Crystal & Symmetry & System & measured & Functional & Remark & Result \\
\hline
Au$_2$Co$_7$Sn$_3$ & P3m1 & - & - & PET-OMat-S (machine-learned potential) & - & formation energy 0.1 eV/atom \\
nickel monoaluminide & C2/m & (010) in-plane biaxial strain of +2% & - & r2SCAN & - & longest distance from Ni to its first shell of neighbours 2.784 Å; strain normal to the (010) plane -1.567 % \\
In$_3$N$_7$Sc$_4$ & R3m & - & - & PBEsol & doubtful: it includes the strain energy of another functional's geometry & formation energy -1.1 eV/atom \\
LuIn2Ga & P4/mmm & - & - & PW91 & - & volume 23 Å³/atom \\
PtSe$_4$Sn & - & freestanding sheet & - & PBE & without LO-TO splitting & highest zone-center phonon 228 cm-1 \\
CaCdPtSn & Amm2 & (010) in-plane biaxial strain of -3% & - & PBEsol & - & energy relative to the unstrained cell 16.80 meV/atom; mean in-plane stress, positive in tension -4.178 GPa \\
diamond cubic silicon & Fd$\bar{3}$m & - & shear modulus 63.7 GPa (300 K), Young's modulus 160 GPa (298 K), C11 166 GPa (diamond, ultrasonic wave propagation), C12 63.9 GPa (diamond, single crystal, pure), C44 80 GPa (cubic, single crystal, 298 K, adiabatic), Poisson's ratio 0.279 & MACE-MPA-0 (machine-learned potential) & - & shear modulus (Hill average) 49.19 GPa; Young's modulus (Hill average) 124.0 GPa; elastic constant C11 127.3 GPa; elastic constant C12 65.87 GPa; elastic constant C44 67.41 GPa; Poisson's ratio (Hill average) 0.261 \\
Nd2FeO4 & I4/mmm, #139 & - & - & PBEsol & - & density 7.538 g/cm³; mean distance to the nearest neighbour 2.127 Å; lattice constant a 3.849 Å; lattice constant c 12.15 Å; mean distance from the Fe site to its 4 nearest neighbours 1.924 Å \\
F$_6$NbZr & Fm$\bar{3}$m & - & - & PBE & - & density of states within about 0.2 eV of the Fermi level 1.089 states/eV per atom \\
Bi$_2$FeO$_6$Sc & R3 & -0.75% uniaxial deformation along [0001] & - & PBEsol & not the ground state & lattice constant a 5.648 Å; lattice constant c 13.96 Å; density 7.938 g/cm³; mean distance to the nearest neighbour 2.056 Å; shortest distance from Fe to its first shell of neighbours 1.952 Å; longest distance from Fe to its first shell of neighbours 2.138 Å \\
Al$_2$As$_3$In$_2$Sb & R3m & - & - & PBEsol & - & lattice constant a 4.230 Å; lattice constant c 41.76 Å; density 4.852 g/cm³; mean distance to the nearest neighbour 2.553 Å \\
CdSb$_2$Si & P4/mmm & - & - & PBE & - & lowest optical phonon at the zone centre (negative if imaginary) 40.21 cm⁻¹ \\
ZrNiGe2Si2 & C2 & on the lattice of TiNiGe2Si2 & - & PBEsol & - & density of states within about 0.2 eV of the Fermi level 0.471 states/eV per atom \\
PbZrO2Se & P4/mmm & at 5 GPa & - & PBEsol & - & lattice constant a 4.098 Å; lattice constant c 5.295 Å; density 7.646 g/cm³; mean distance to the nearest neighbour 2.338 Å; shortest distance from O to its first shell of neighbours 2.049 Å; longest distance from O to its first shell of neighbours 2.049 Å \\
Se$_6$Sn$_2$V & P$\bar{3}$m1 & under +1.12% shear between [11$\bar{2}$0] and [0001] & - & PBE+D3(BJ) & - & mean distance to the nearest neighbour 2.651 Å; shortest distance from Sn to its first shell of neighbours 2.699 Å; longest distance from Sn to its first shell of neighbours 2.707 Å \\
GeTiY & P4/nmm & (001) in-plane biaxial strain of +1.2% & - & LDA & - & density of states within about 0.2 eV of the Fermi level 1.093 states/eV per atom \\